DFT results

Compound & Symmetry & Case & Theory & Remark & Result & experimental value \\
\hline
MgZn4O5 & R3m & neutral O vacancy (site 1 of 5), 30-atom cell & PBEsol & - & calculated widest DOS gap near the Fermi level E$_F$ 0.631 eV; calculated E$_{LUMO}$ − E$_{HOMO}$ 0.631 eV & Mg0.2Zn0.8O (wurtzite, P63mc): band gap 3.58 eV (film, 300 K, UV-Vis transmittance and reflectance) \\
Sb$_2$Se$_3$ & #62 & 2D sheet, 1 layer & PBE+D3(BJ) & - & cleavage energy E$_{cl}$ 0.5 J/m2 & - \\
sodium platinum carbide (Na$_2$PtC$_2$) & #164 & neutral sodium self-interstitial, 30-atom cell, from the pure elements & r2SCAN+rVV10 & doubtful & formation energy E$_f$ -0.3 eV & - \\
rhombohedral GeSe & R3m & - & PBEsol & - & lattice parameter a 3.915 angstrom; unit cell dimension c 9.840 angstrom; ρ 5.781 g/cm3; average nearest-neighbor distance 2.665 angstrom; smallest interatomic separation 2.665 angstrom & c = 10.01 Å (powder XRD); GeSe (orthorhombic, Pnma): density 5.529 g/cm³ \\
B2 CoFe(110) surface & - & 4.0 Å film & LDA & - & mean density of states in a window of roughly ±0.2 eV centred on E$_F$ 0.794 states/eV per atom; spin polarization around the Fermi energy -51.33 %; maximum local spin moment 2.782 μ_B & - \\
wurtzite MgO & P63mc & (10-10) surface, 11.4 Å film & HSE06 & - & E$_{vac}$ − E$_{VBM}$ 6.6 eV & MgO (Fm-3m): ionisation energy 9.1 eV (UPS) \\
ScAlN2 & R-3m & Si substituting for Al, 1 in 7 & PET-OMAD-S (machine-learned potential) & - & ΔE$_{sub}$ 1.3 eV & - \\
ordered Hf$_{0.5}$Zr$_{0.5}$CoNiSi$_2$ & #12 & - & SevenNet-l3i5 (machine-learned potential) & - & incompressibility 191 GPa & - \\
Al$_2$As$_6$B$_3$In & #8 & - & PET-OMat-S (machine-learned potential) & - & VRH shear modulus G 48.09 GPa; Young's modulus (Voigt–Reuss–Hill average) 119.7 GPa; maximum zone-centre phonon frequency ω$_{max}$ of the modelled cell 612.4 cm-1; isotropic Poisson ratio (VRH) 0.244; empirical Vickers hardness estimate 7.262 GPa; speed of sound (longitudinal, polycrystalline) 5.551 km/s & - \\
3R-S$_2$W & - & 2D sheet, 1 layer & r2SCAN+rVV10 & doubtful: it includes the strain energy of another functional's geometry & heat of formation -0.9 eV atom⁻¹ & - \\
ordered In$_{0.75}$Ga$_{0.25}$Te$_{0.5}$Se$_{0.5}$(100) surface & #5 & 12.2 Å film & LDA & doubtful: the cells may differ in a second way, such as a distortion that only some of them made, so their differences needn't come from the stated change & E$_{vac}$ − E$_{VBM}$ 5.1 eV & - \\
indium gallium bromide (In$_3$GaBr$_3$) & #221 & tin dopant on a gallium site, 1 in 4 & PBE & doubtful & mean density of states in a window of roughly ±0.4 eV centred on E$_F$ 0.285 states/eV per atom & - \\
ordered W$_{0.5}$Mo$_{0.5}$N(11$\bar{2}$0) surface & #156 & 5.8 Å film & PBE & doubtful: the gap is so narrow that the bands may be crossed or inverted & calculated minimum direct band gap 0.107 eV & - \\
In5P4Sb & R3m & - & PBEsol & doubtful: the cell is unstable against strain in DFT & stiffness matrix element C11 71.51 GPa; stiffness matrix element C12 71.75 GPa; stiffness matrix element C13 34.23 GPa; stiffness matrix element C33 112.4 GPa; stiffness matrix element C44 24.04 GPa & - \\
Ga2TeSe & R3m & sheet, 1 layer & PBE+D3(BJ) & - & hole effective mass (harmonic mean over directions) 0.189 mₑ & - \\
In2GaAlSb4 & Cm & - & PBE & - & lattice parameter a 7.869 angstrom; lattice parameter b 4.548 angstrom; unit cell dimension c 15.10 angstrom; ρ 5.077 g/cm3; average nearest-neighbor distance 2.740 angstrom; average distance d$_{avg}$ from Sb to the 4 nearest atoms 2.786 angstrom & - \\